In experiments on MnB2 (P6/mmm), the volume is 7.92 Å³/atom (diffraction). At the r2SCAN level, AlB2-type MnB2 (P6/mmm, #191) shows a mean atomic volume of 7.9 A^3/atom.

At the HSE06+D3 level, Au2Lu (I4/mmm, #139) shows a mean atomic volume of 19.0 A^3/atom.

At the AM05 level, CrSc3O6 (R-3, #148) (remark: without LO-TO splitting) shows a maximum zone-center phonon frequency (no LO-TO splitting) of 674 cm⁻¹.

At the r2SCAN level, Mo4Y2O15 (P2_1/c, #14) shows a formation energy per atom of -2.61 eV per atom.

Measurements on CuGaTe2 (I-42d) find a band gap of 1.24 eV (300 K, p-type). At the revTPSS level, chalcopyrite CuGaTe2 (I-42d) shows a calculated energy gap of 0.47 eV.

When EuS (Fm-3m) is measured, the saturation moment per atom is 3.44 μB (NaCl type, 0 K). At the PBE level, rock-salt EuS shows a net magnetic moment μ of 3.48 μB per atom.

When Sm4GaSbS9 (Aea2) is measured, the band gap is 2.23 eV (orthorhombic). According to HSE06+D3, Sm4GaSbS9 (Aea2) (remark: 4f levels left out) has a calculated smallest valence-to-conduction band separation at the same k-point of 3.09 eV.

According to HSE06+D3, Ru3Ba4O10 (Cmce, #64) has a formation energy per atom of -2.08 eV per atom.

As measured, Co3Nb (phase not stated) has a formation enthalpy of -14.1 kcal/mol (298 K). According to r2SCAN+D3, Co3Nb (P6_3mc, #186) has a formation energy per atom of -0.04 eV per atom.

According to r2SCANh, In3Ru (P4_2/mnm, #136) has a mean atomic volume of 22.3 A^3/atom.

When TiMnO3 (R-3) is measured, the ordered moment is 4.55 μB (for Mn, at 4.2 K, by neutron diffraction). At the rVV10 level, pyrophanite (TiMnO3) (R-3, #148) shows a spin contribution to the Mn magnetic moment of 3.88 Bohr magnetons.

In experiments on AuRbCl4 (C2/c), the optical gap is 2.37 eV (layered ABX4 type, monoclinic, powder absorption spectroscopy). According to r2SCAN+rVV10 with independent particles and HSE06's gap, where absorption reaches 1 per μm, AuRbCl4 (C2/c, #15) (on the r2SCAN+rVV10 structure) has a calculated Eg^opt of 3.22 eV.

Measurements on CoPS3 (C2/m) find a = 5.895, b = 10.19 Å (monoclinic layered, single crystal, 160 K, single-crystal neutron diffraction, on the paper's own axes). According to PBE+U, CoPS3 (C2/m) has a unit-cell edge length a of 5.963 Å, a lattice parameter b of 10.343 Å, a cell length c of 7.696 Å and a β angle of 105.94 deg.

According to optB88-vdW, natrotantite (Ta4Na2O11) has a formation energy per atom of -3.00 eV per atom.

As measured, MoCaO4 (I41/a) has a static permittivity of 10.8 (ceramic, at microwave frequency). According to PBE+U, scheelite-type MoCaO4 (I4_1/a, #88) has a static dielectric constant ε0 of 12.4.

Experiment gives SnVRh2 (I4/mmm) a = 4.062, c = 7.291 Å (diffraction). According to PBE, SnVRh2 (I4/mmm, #139) has a unit-cell edge length a of 4.082 Å and a cell length c of 7.394 Å.

When SrS (Fm-3m) is measured, the static permittivity is 9.4. At the r2SCAN+D3 level, rock-salt SrS (Fm-3m) shows a static dielectric constant ε0 of 10.2.

In experiments on Cd3P2 (P42/nmc), the band gap is 0.5 eV (tetragonal, approximate value). According to HSE06, α-Cd3P2 (P4_2/nmc, #137) has a calculated energy gap of 0.66 eV.

At the B3LYP level, FeTmO3 (Pnma, #62) (remark: in its own antiferromagnetic order; 4f moments left out) shows a net magnetic moment μ of 0.00 μB per atom.

At the PBE+D3 level, ZnBaF4 (Cmc2_1, #36) shows a K0 of 58 GPa.

As measured, Ni31Si12 (P321) has a volume of 11.01 Å³/atom (diffraction). At the revTPSS level, Ni31Si12 (P321, #150) shows a mean atomic volume of 10.5 A^3/atom.

In the lab, ZrSe2 (P-3m1) shows an optical gap of 1.2 eV (C6 (CdI2 type), 298 K). According to revTPSS, 1T-ZrSe2 (P-3m1) has a calculated energy gap of 0.31 eV.

In experiments on Ta4CaO11 (P6322), the band gap is 4.5 eV (optical transmission). At the PBE0 level, Ta4CaO11 (P6_322, #182) shows a calculated smallest valence-to-conduction band separation at the same k-point of 5.99 eV.

In experiments on Si (Fd-3m), the refractive index is 3.5 (typical value). At the r2SCAN with independent particles and HSE06's gap, at 589 nm level, diamond cubic Si (Fd-3m) (on the r2SCAN structure) shows an index of refraction of 3.62 and a double refraction of 0.000.